Compound & Space group & Case & Functional & Volume per atom [Å³ per atom] & experiment \\
\hline
BaTiO3 & Amm2 & - & PBE & 13.6 & volume 12.87 Å³/atom (diffraction) \\
InAlSb2 & P3m1 & - & PBE+D3 & 32.7 & - \\
hexagonal WMo6C7 & P-6m2, no. 187 & pressure: 6 GPa & revTPSS & 10.2 & - \\
orthorhombic H2MnFeO4 & Pmc21, no. 26 & pressure: 4 GPa & PBEsol & 7.7 & - \\
orthorhombic ordered Ba0.5Ca0.5HfO3 & Pmm2, no. 25 & - & r2SCAN & 14.1 & - \\
CoNiAl & Cm & +2% biaxial strain in the (001) plane & PET-OMat-S (machine-learned potential) & 11.8 & - \\
orthorhombic ordered Mg0.25Cd0.375Hg0.375S & P222, no. 16 & - & PBE & 25.6 & - \\
kyanite (Al2SiO5) & P-1 & +1.5% uniaxial strain along [001] & rigid-ion Morse (force field) & 9.1 & unstrained Al2SiO5 (P-1): volume 9.17 Å³/atom (diffraction) \\